Computed values

crystal  space group  system  functional  remark  result  experiment
Ba1 La1 N1 O1  R3m  -2.4% (0001) biaxial strain, out-of-plane dimension fixed  r2SCAN meta-GGA  -  orientationally averaged effective hole mass (harmonic average) 1.027 m0; strain energy 18.02 meV per atom; average in-plane stress (tensile positive) -6.070 GPa  -
B2 Ga1 O6 Sc1  R$\bar{3}$  -  DFT (PBEsol)  -  volume 9.3 Å^3/atom  -
C1 Ce2 N2 O2  P$\bar{3}$m1  -  TASK  -  magnetic moment 0.29 μB/atom  -
Ge1 Hf1 N2 O1  Cc  -1.5% biaxial strain parallel to (001)  HSE06 hybrid DFT  -  maximum distance from O to its first-shell neighbors 1.911 Å; relative change in the (001) interplanar spacing 1.322 %  -
Al3 Ni2 Ta1  P4/mmm  -  DFT (PBEsol)  -  mean density of states in a window of roughly ±0.2 eV centred on E$_{F}$ 0.384 states/eV per atom  -
Pt1 Si4 Zr4  C2/m  -  DFT (PBEsol)  -  mean density of states in a window of roughly ±0.2 eV centred on E$_{F}$ 0.515 states/eV per atom  -
As2 Ga3 In4 P5  R3m  -  r2SCAN meta-GGA  -  volumetric mass density 5.875 g cm⁻³; mean nearest-neighbour distance 2.649 Å; lattice parameter a 3.797 Å; unit-cell parameter c 66.08 Å; average nearest-neighbor distance at the 6-coordinate As site 2.796 Å  -
Ag4 Ge1  P4/nbm  -  r2SCAN meta-GGA  doubtful  mean density of states in a window of roughly ±0.2 eV centred on E$_{F}$ 0.328 states/eV per atom  -
Cr1 Rh1  Pmma  -  DFT-LDA  -  theoretical band gap 0.00 eV  -
Ba1 Si1 Zn2  P6$_{3}$/mmc  using the BaLi$_{2}$Si cell parameters  HSE06 hybrid DFT  -  theoretical band gap 0.00 eV  -
LiHg2TlS4  I-42m  -  PBEsol+D3(BJ)  -  theoretical direct band gap 0.575 eV  -
Ga2 In1 Lu2 N5  I4mm  -  DFT (PBEsol)  -  E$_{onset}$ (α = 10 μm⁻¹) 2.469 eV; reflectance R at λ = 589 nm 29.61 %; real refractive index (589 nm) 3.343; Im(ñ) at 589 nm 0.368; real refractive index (193 nm) 2.192; Im(ñ) at 193 nm 1.746  -
B6 N3 P1 Sb2  P3m1  -  HSE06 hybrid DFT  -  theoretical band gap 0.00 eV  -
Pt3 S4 Se4 Sn1  P3m1  P = 1 GPa  GFN1-xTB (tight binding)  -  volume 17.2 Å^3/atom  -
Na3BrI2  Cc  P1 order with 56% unlike pairs  DFT (PBEsol)  -  volumetric mass density 2.756 g cm⁻³; mean nearest-neighbour distance 2.901 Å; lattice parameter a 8.388 Å; b 14.64 Å; unit-cell parameter c 8.345 Å; cell angle beta (conventional cell) 108.7 °  -
Al2 Co1 Cu1 Ru2 Ti2  P$\bar{4}$m2  P$\bar{4}$m2 chemical order, 100% hetero-pairs  SOGGA  -  volume 13.1 Å^3/atom  -
CsLuCl2Br2  R3m  at 0.5 GPa  DFT (PBEsol)  -  theoretical direct band gap 4.387 eV  -
HgTe  P3221  -3.6% uniaxial strain along [0001]  HSE03  -  E$_{onset}$ (α = 10 μm⁻¹) 2.106 eV; reflectance R at λ = 589 nm 45.12 %; real refractive index (589 nm) 5.048; Im(ñ) at 589 nm 0.457; real refractive index (193 nm) 1.108; Im(ñ) at 193 nm 1.639  unstrained HgTe (F-43m): refractive index 3.7
Fe8RuNi  P3m1  -  r2SCAN meta-GGA  -  ΔE$_{f}$ 0.16 eV atom⁻¹  -
As2 Te3  Pnma  -  r2SCAN+rVV10  -  m$_{e}$* 0.17 m0  As2 Te3 (C2/m): electron mass 0.36 m_e (300 K)
Hf1 Ru5 Si4  P4/mmm  -  MACE-MPA-0 (machine-learned potential)  -  C$_{44}$ 71.07 GPa; Poisson's ratio (Voigt–Reuss–Hill average) 0.329; longitudinal wave velocity of the polycrystalline aggregate 6.195 km/s; polycrystalline shear wave velocity 3.126 km/s; elastic Debye temperature θ$_{D}$ 438.4 K  -
TiPd2Ag4  C2/m  at 20 GPa  DFT (PBEsol)  -  mean density of states in a window of roughly ±0.2 eV centred on E$_{F}$ 0.444 states/eV per atom  -
rock-salt AgF  Fm-3m  -  DFT (PBEsol)  -  volume 14.5 Å^3/atom  volume 14.89 Å³/atom (diffraction)
Ag4 Cu5 Ti1  P3m1  -  PET-OMat-S (machine-learned potential)  -  volume 14.9 Å^3/atom  -